Calculated properties

Task: estimate the MACE-MPA-0 (machine-learned potential) result for CdZnSeTe in No. 160 (+2.4% (10-10) biaxial strain, out-of-plane dimension fixed).
Answer: lowest optical phonon frequency at Γ (imaginary shown as negative) 39.01 1/cm

Task: estimate the DFT (PBEsol) result for HgTe (mercury telluride) in No. 154 (biaxially strained by +2.25% in the (0001) plane).
Answer: calculated smallest valence-to-conduction band gap at the same k-point 0.404 eV
As measured, unstrained HgTe (F-43m) has a band gap of 0 eV (a semimetal, at an unstated temperature).

Q: What does PBE+D3(BJ) give for Nb2S2SeTe in No. 156?
A: The calculated band gap is 0.00 eV.

Q: What does PET-MAD-S 1.6 (machine-learned potential) give for high quartz (silica) (biaxially strained by -0.8% in the (0001) plane) (remark: without LO-TO splitting)?
A: The highest-frequency Γ mode without LO–TO splitting is 1161 1/cm.
Experimentally, unstrained SiO2 (rutile (stishovite), P42/mnm) has a highest zone-centre phonon of 967 cm⁻¹ (Raman scattering).

Q: What does DFT (PBE) give for CdHgSeTe in No. 25 (-3% (001) biaxial strain, out-of-plane dimension fixed)?
A: The strain-induced change in total energy is 17.50 meV per atom and the average in-plane normal stress (+ tensile, − compressive) is -2.921 GPa.

Q: What does DFT (PBEsol) give for SrSi (strontium monosilicide) in No. 62?
A: The D(E) averaged from about 0.2 eV below to about 0.2 eV above E_F is 0.316 states/eV per atom.

Task: estimate the DFT (PBEsol) result for ordered Ge0.25Si0.75O2 in No. 71 (biaxially strained by +0.75% in the (001) plane).
Answer: lowest optical phonon frequency at Γ (imaginary shown as negative) 206.4 1/cm, mean high-frequency relative permittivity 3.694 and long-wavelength index of refraction (isotropic average) 1.922

Task: estimate the r2SCAN+D4 result for Th2CeO6 in No. 71 (-0.8% strain applied along the [001] axis).
Answer: average volume per atom 14.1 Å^3/atom

Task: estimate the DFT (PBEsol) result for a sheet of Mn2SeTe.
Answer: total magnetic moment per atom 0.70 μB/atom

Q: What does PBEsol0 give for ordered PbS0.5Se0.5 in No. 156?
A: The calculated smallest valence-to-conduction band gap at the same k-point is 2.056 eV.
In the lab, PbS0.5Se0.5 (alloy, Fm-3m) shows a band gap of 0.33 eV (300 K).

Task: estimate the DFT (PBE) result for TiSiO4 in Cmmm (on the lattice of SnSiO4) (remark: without LO-TO splitting).
Answer: highest-frequency Γ mode without LO–TO splitting 732 1/cm

Task: estimate the DFT (PBEsol) result for Hf2NiCu in Amm2 (+0.5% biaxial strain in the (001) plane).
Answer: average volume per atom 16.2 Å^3/atom

Task: estimate the DFT (r2SCAN) result for PtCoOSe in No. 160.
Answer: calculated band gap 0.00 eV

Task: estimate the DFT (PBE) result for anatase TiO2 in I41/amd.
Answer: calculated band gap 2.14 eV
Experiment gives it a band gap of 3.29 eV (anatase).

Task: estimate the DFT-LDA result for HfTiN in Pmn21 (+1.6% uniaxial strain along [010], other dimensions held).
Answer: D(E) averaged from about 0.2 eV below to about 0.2 eV above E_F 0.484 states/eV per atom

Q: What does HSE06@PBE give for Mg3GeO4 in No. 8 (biaxially strained by +3% in the (010) plane)?
A: The calculated smallest valence-to-conduction band gap at the same k-point is 3.586 eV.